formula & space group & system & expt. & functional & remark & result \\
\hline
GaAl2AsP2 & Cm & - & - & DFT (PBEsol) & - & hole mass (harmonic mean over directions) 0.287 m_e; shear modulus (Hill average) 45.50 GPa; Young's modulus (Hill average) 115.0 GPa; Poisson's ratio (Hill average) 0.264; Vickers hardness (empirical estimate) 6.871 GPa \\
β-Nb2N & P-31m & - & - & PET-MAD-S 1.6 (machine-learned potential) & - & lowest optical phonon at the zone centre (negative if imaginary) 112.9 cm⁻¹ \\
Hg$_{5}$SSe$_{2}$Te$_{2}$ & R3m & - & - & DFT (PBEsol) & - & lattice constant a 4.406 Å; lattice constant c 54.09 Å; density 7.931 g/cm³; mean distance to the nearest neighbour 2.654 Å \\
Cs$_{5}$AgCl$_{4}$ & I4/mmm & uniaxial strain ∥ [001]: +0.8% & - & HSE06 hybrid DFT & without LO-TO splitting & top optical phonon 128 cm⁻¹ \\
BaVZnF$_{6}$ & P312 & - & - & DFT (PBEsol) & - & bulk modulus 65 GPa \\
BiSbTe & C2/m & at 1 GPa & - & rev-vdW-DF2 & without LO-TO splitting & top optical phonon 132 cm⁻¹ \\
hcp manganese & P6$_{3}$/mmc & - & Mn (P4132): band gap 0 eV (a metal, no gap) & LDA+SOC & - & theoretical band gap 0.0 eV \\
Ni$_{2}$MnCu & C2/c & - & - & PBEsol+SOC & not the ground state & net moment 1.1 μB per atom \\
Ga$_{3}$AlPBi$_{2}$As & Pmm2 & - & - & r2SCAN meta-GGA & - & energy of formation -0.2 eV per atom \\
In$_{2}$AlP$_{2}$As & Cm & - & - & PET-OMat-S (machine-learned potential) & - & energy of formation -0.3 eV per atom \\
Hf$_{4}$SnPbAs$_{6}$ & I-42m & - & - & HSE06 hybrid DFT & - & volume 20 Å³ per atom \\
InAlB$_{2}$N$_{4}$ & Pm & uniaxial strain ∥ [001]: -0.75% & - & revPBE0 & - & theoretical band gap 4.3 eV \\
Ga$_{2}$Al$_{2}$P$_{3}$Sb & C2 & - & - & HSE06 hybrid DFT & - & lattice constant a 12.58 Å; lattice constant b 5.640 Å; lattice constant c 5.640 Å; density 3.788 g/cm³; mean distance to the nearest neighbour 2.405 Å; β of the conventional cell 116.6 ° \\
TaRuAs & F-43m & - & - & DSH & - & theoretical band gap 1.2 eV \\
TaAl & P2$_{1}$3 & with the lattice vectors of TaSi & - & DFT (PBEsol) & - & density of states within about 0.2 eV of the Fermi level 0.747 states/eV per atom \\
Cr2Co & Fd-3m & -0.5% biaxial strain in the (111) plane & - & MEAM (force field) & without LO-TO splitting & top optical phonon 809 cm⁻¹ \\